DFT results

chalcopyrite magnesium silicon arsenide [I-42d] (temperature: 300) was studied in Boltzmann equation in PBEsol, where its directionally averaged lattice thermal conductivity κl at room temperature from the phonon BTE with PBEsol force constants equals 11.45 W/(m K), its lattice thermal conductivity along the least conductive direction at room temperature (BTE, PBEsol) equals 10.83 W/(m K), its lattice thermal conductivity anisotropy κ_max/κ_min at room temperature (PBEsol, BTE) equals 1.09, its mean relative phonon linewidth at room temperature (BTE, PBEsol) equals 0.71 % and its coherence fraction κC/κL at room temperature (PBEsol, BTE) equals 1.12 %. FeAgCl5 [C2/c] was studied in r2SCAN+rVV10, where its mean atomic volume equals 26.1 Å³ per atom. The (001) facet of ZnCuKTe2 [I-4m2] was studied in r2SCAN+rVV10, where its ionisation energy equals 2.01 eV. BaPo [Fm-3m] was studied in AMSET without the carriers' screening of phonons (r2SCAN's bands fitted to HSE06's, with spin-orbit coupling), where its ratio of POP to total scattering rate for electrons in the pristine crystal at T = 900 K equals 96 %, its best-to-worst-axis S²σ ratio at 900 K from AMSET, at the electron concentration that maximizes the best-axis S²σ equals 1.0, its peak n-type thermoelectric power factor S²σ at 900 K along the most favorable axis, from AMSET equals 12.4 μW/(cm K²), its electrical conductivity at an electron concentration of 10¹⁹ cm⁻³ and 900 K (AMSET) equals 17 S/cm and its μe (n = 10¹⁹ cm⁻³, 900 K, AMSET) equals 11 cm² V⁻¹ s⁻¹. Within r2SCAN+rVV10, BaO3 [Aea2] is found to have a crystallographic density Dx of 4.69 g/cm3, a formation energy with respect to competing phases of 111 meV/atom and an atomisation energy per atom of 4.22 eV per atom. VMnP [Pnma] was studied in r²SCAN, where its maximum atomic magnetic moment μ_max equals 2.21 μB, its net magnetization equals 0.00 T, its unsigned degree of spin polarisation at EF equals 0.00 % and its energy of the lowest non-ferromagnetic order relative to the ferromagnetic state equals -71 meV per magnetic atom. SnSr4N4 [P-1] was studied in perturbation theory (r2SCAN), where its electronic dielectric constant supplied to AMSET equals 6.0. orthorhombic copper cadmium germanium sulfide was studied in Boltzmann equation in r2SCAN, where its fractional contribution of intermode tunnelling to κph at room temperature from the phonon Boltzmann equation in r2SCAN equals 2.72 %, its ratio of κL in the most conductive direction to that in the least conductive at room temperature (Boltzmann transport, r²SCAN) equals 1.27, its 300 K lattice thermal conductivity (LTC) in the lowest-κ direction from r2SCAN Boltzmann transport calculations equals 3.88 W/(m K), its average frequency-normalised phonon linewidth at room temperature (Boltzmann transport, r2SCAN) equals 2.69 % and its average κL at room temperature (BTE, r2SCAN) equals 4.52 W/(m K). Within AMSET without the carriers' screening of phonons (r2SCAN's bands fitted to HSE06's, with spin-orbit coupling), SrLiSb [Pnma] is found to have a polar optical phonon (POP) fraction of intrinsic hole scattering at 900 K of 98 %, a p-type power factor anisotropy at 900 K (AMSET, best-axis peak over worst-axis value at the same doping) of 1.2, an AMSET best-axis power factor S²σ at optimal hole doping at 900 K of 7.3 μW/(cm K²), an AMSET-predicted p-type electrical conductivity at a carrier density of 10¹⁹ cm⁻³ and T = 900 K of 27 S/cm and a hole drift mobility μ computed using AMSET at a carrier density of 10¹⁹ cm⁻³ and 900 K of 17 cm² V⁻¹ s⁻¹. CrAlCl6 [C2] was studied in r2SCAN+U, where its formation energy from the elements equals -1.59 eV per atom. β-tin monosulfide was studied in rev-vdW-DF2, where its net spin moment equals 0.00 μB per atom. TiGe4O10 [P-1] (gap: own, wavelength: 633, pitch: 285, height: 316) was studied in Meep, on r2SCAN, where its efficiency of one zone of a flat lens at a wavelength of 633 nm equals 38.5 %. W3Ti [Immm] was studied in r²SCAN, where its second-largest principal plasma energy ħω_p as a fraction of the largest equals 0.96, its solar absorptance of a flat surface equals 37 %, its visible light transmittance of a film 10 nm thick equals 18 %, its −Re(ε)/Im(ε) at a wavelength of 633 nm equals 0.08, its reflectance at 633 nm equals 59 % and its difference in reflectivity between polarization directions at a wavelength of 633 nm equals 3 points. BaCuV2O7 [Pnma] was studied in r2SCAN+U (remark: with a line 84% as strong at 794 cm⁻¹), where its ν (strongest IR line) equals 748 cm⁻¹. Within r2SCAN+rVV10, Ga2As2Te5 [C2/m] is found to have a crystallographic density Dx of 6.05 g/cm3, a formation energy with respect to competing phases of 102 meV/atom and an atomisation energy per atom of 2.85 eV per atom. Within Boltzmann equation in the hybrid HSE06, BeLi2SiS4 [Pc] (temperature: 300) is found to have an average lattice thermal conductivity at room temperature (HSE06) of 13.4 W/(m K), a lattice thermal conductivity along the least conductive direction at room temperature (BTE, HSE06) of 13.01 W/(m K), a lattice thermal conductivity anisotropy ratio κ_max/κ_min at room temperature (BTE, HSE06) of 1.06, a HSE06 mean relative line width of the phonon modes at room temperature from the Peierls-Boltzmann equation of 0.96 % and a HSE06 BTE fraction of phonon thermal conductivity arising from intermode tunneling at room temperature of 1.24 %. OsTi5 [C2/m] was studied in r²SCAN, where its crystallographic density Dx equals 7.34 g/cm3, its formation energy with respect to competing phases equals 2 meV/atom, its atomisation energy per atom equals 5.55 eV per atom and its D(EF) equals 0.89 per eV per atom. In4Se3 [Pnnm] was studied in r2SCAN+rVV10, where its modulus of rigidity equals 18 GPa and its elastic modulus (E) equals 47 GPa. In experiments on it, the Young's modulus is 47 GPa (ultrasonic pulse-echo). Bi2Sc4O [I4/mmm] was studied in r²SCAN, where its formation energy from the elements equals -1.36 eV per atom. SnHg2S4 [I-42m] was studied in r2SCAN+rVV10, where its net spin moment equals 0.00 μB per atom. Within Boltzmann equation in r2SCAN+rVV10, with Hg's mass set to 9, stannite HgCu2GeTe4 (temperature: 300, grain: 20, mass of: Hg, mass: 9.0) is found to have a mean fractional linewidth ⟨Γ/ω⟩ at room temperature from the phonon BTE (r2SCAN, one element assigned a different mass) of 1.65 %, a share of κ_lat due to interband phonon tunnelling at room temperature (r2SCAN, Boltzmann equation, mass substitution on one element) of 1.49 %, a Γ_4ph/Γ_total of heat-carrying phonons at room temperature (r2SCAN, BTE, mass of one element changed) of 21.5 % and a Λ50 at room temperature (phonon BTE, r2SCAN, mass of one element changed) of 74.4 nm. Within HSE06, MgGe2O5 [Cmcm] is found to have a net spin moment of 0.00 μB per atom. Within r²SCAN, the (111) surface of GdRh [Pm-3m] is found to have an E_vac − EF of 3.18 eV. NiMgNd2O6 [R-3] was studied in r2SCAN+U, where its mean atomic volume equals 11.1 Å³ per atom.